Calculated properties

Within HSE06, beta-CuSCN (P6₃mc, hexagonal) is found to have a calculated electronic band gap of 3.20 eV. Experiment gives it a band gap of 3.6 eV.
Within evGW0, antifluorite K₂O (Fm3̄m, cubic) is found to have a calculated electronic band gap of 3.90 eV.
Within HSE06, CaZn(CO3)2 (R-3) is found to have a calculated electronic band gap of 6.18 eV.
BaHgO2 (P-31m) was studied in HSE06, where its calculated electronic band gap equals 3.40 eV.
Within HSE06, Cs₂SnBi₂ (Ibam, orthorhombic) is found to have a calculated electronic band gap of 0.83 eV.
Within DD-r²SCANH, BePO3F (R3) is found to have a calculated electronic band gap of 12.18 eV.
AlRuO₄ (I4₁md, tetragonal) was studied in r2SCAN, where its calculated electronic band gap equals 0.13 eV.
Mn₃Rh₃Ir₂ (Cmmm, orthorhombic) was studied in r2SCAN, where its calculated electronic band gap equals 0.00 eV.
Within r2SCAN, MgPt(CN)₂ (Immm, orthorhombic) is found to have a calculated electronic band gap of 0.00 eV.
Within HSE06, Rb₃Cu₂Ge₂Cl₁₃ (Cm, monoclinic) is found to have a calculated electronic band gap of 0.85 eV.
TlCrSe₂ (R3m, rhombohedral) was studied in r2SCAN, where its calculated electronic band gap equals 0.00 eV.
Within DD-r²SCANH, LiCoO2 (Fd-3m) is found to have a calculated electronic band gap of 4.47 eV.
Within rev-vdW-DF2, KHCl2 (P63/mmc) is found to have a calculated electronic band gap of 4.88 eV.
WMoSe₂S₂ (P6̄m2, hexagonal) was studied in HSE06, where its calculated electronic band gap equals 1.26 eV. As measured, WMoSe2S2 (alloy, P63/mmc) has an optical gap of 1.74 eV (nanostructure, UV-Vis absorbance).
Cs₃TlF₆ (R3̄, rhombohedral) was studied in r2SCAN, where its calculated electronic band gap equals 4.47 eV.
Mn₂O₃ (R3̄, rhombohedral) was studied in PBE, where its calculated electronic band gap equals 0.57 eV. In experiments on Mn2O3 (ζ, perovskite, P-1), the band gap is 0.45 eV (direct).
Within HSE06, LiSr₆Lu₁₇O₃₂ (Pm, monoclinic) is found to have a calculated electronic band gap of 5.38 eV.
Within r2SCAN, Cu(AsF6)F (Imma) is found to have a calculated electronic band gap of 1.57 eV.
Zn₂SnON₂ (Cmc2₁, orthorhombic) was studied in HSE06, where its calculated electronic band gap equals 1.57 eV.
Within DD-RSH-CAM with spin-orbit coupling, Ba₂BiScO₆ (Fm3̄m, cubic) is found to have a calculated electronic band gap of 4.65 eV.
KTe (P6₃/mmc, hexagonal) was studied in HSE06, where its calculated electronic band gap equals 1.50 eV.
Within r²SCAN+rVV10, ErCu₂ScTe₄ (P2/m, monoclinic) (remark: 4f levels left out) is found to have a calculated electronic band gap of 0.30 eV.
Fe₃Br₅F₂ (P2/m, monoclinic) was studied in r²SCAN+U+rVV10, where its calculated electronic band gap equals 1.32 eV.
Within PBE, TbSb (Fm-3m) (remark: 4f levels left out) is found to have a calculated electronic band gap of 0.00 eV.